| compound | space group | system | method | result | measured |
|---|---|---|---|---|---|
| orthorhombic Mo$_{2}$C | Pbcn | - | r2SCAN meta-GGA | net magnetic moment 0.00 μB per atom | - |
| Mg2CuGa4 | P4/mmm | - | r2SCAN meta-GGA | ratio of the second-greatest to the greatest of the three principal plasma energies 1; share of sunlight that a flat surface absorbs 19 %; transmittance of daylight through a film 10 nm thick 18 %; plasmonic quality −ε1/ε2 at 300 nm 1.45; reflectance at 300 nm 70 %; contrast of the reflectance between polarisations at 300 nm 9 points | - |
| rhombohedral BeGaBO$_{4}$ | R3 | - | r2SCAN, quasi-harmonic to first order | mean linear thermal expansion at 300 K by r2SCAN 2.5 10⁻⁶/K; mean linear thermal expansion from 300 to 1000 K by r2SCAN 4.8 10⁻⁶/K; mean Grüneisen parameter at 300 K by r2SCAN 0.55; thermal pressure coefficient at 300 K by r2SCAN 1.46 MPa/K | - |
| LiCu2GaTi2O8 | Imm2 | - | r2SCAN+U | shear modulus 65 GPa; Young's modulus 169 GPa | - |
| cubic VNiBe$_{2}$ | Fm$\bar{3}$m | - | DFT (PBEsol) | net magnetic moment 0.33 μB per atom | - |
| cubic YScSe$_{2}$ | Fd$\bar{3}$m | - | r2SCAN meta-GGA | density 5.48 g/cm³; energy above competing phases 27 meV/atom; cohesive energy 5.20 eV/atom; states at Fermi level 0.58 per eV per atom | - |
| hexagonal Tm$_{2}$Re$_{3}$Os | P6$_{3}$/mmc | - | r2SCAN meta-GGA | volume 17.9 Å³ per atom | - |
| C40 TiSi$_{2}$ | P6$_{2}$22 | - | r2SCAN meta-GGA | bulk modulus 151 GPa | TiSi2 (Fddd): bulk modulus = 148.9 GPa (single crystal, Hill average of Nakamura's measured elastic constants) |
| TcP | F-43m | - | HSE06+D3 | calculated least direct gap 0.68 eV; calculated band gap with spin-orbit coupling 0.33 eV; density 6.37 g/cm³; energy above competing phases 437 meV/atom | - |
| tetragonal AgMg$_{2}$AlS$_{4}$ | I$\bar{4}$2m | - | Boltzmann equation in r2SCAN | share of the lattice thermal conductivity that is tunnelling between modes at 300 K by the Boltzmann equation in r2SCAN 4.62 %; ratio of the best direction's lattice thermal conductivity to the worst's at 300 K by the Boltzmann equation in r2SCAN 1.06; lattice thermal conductivity in its worst direction at 300 K by the Boltzmann equation in r2SCAN 3.61 W/(m K); mean width of the phonons, as a share of their frequency, at 300 K by the Boltzmann equation in r2SCAN 2.15 %; mean lattice thermal conductivity in r2SCAN at 300 K 3.7 W/(m K) | - |
| tetragonal Sc$_{5}$CN$_{4}$ | I4/m | - | linear response in r2SCAN | electron-phonon coupling λ 0.21 | - |
| In2ICl | I-4m2 | carriers: electrons | HSE06 hybrid DFT | electron mass in HSE06, in the lightest direction 0.25 mₑ; electron mass in HSE06, in the heaviest direction 0.38 mₑ; assured density-of-states mass of the electrons in HSE06 0.67 mₑ; complexity factor of the electrons in HSE06 3.6; assured complexity factor of the electrons in HSE06 3.6; least vertical distance from the electrons' band to the next, near its edge, in HSE06 0.95 eV | - |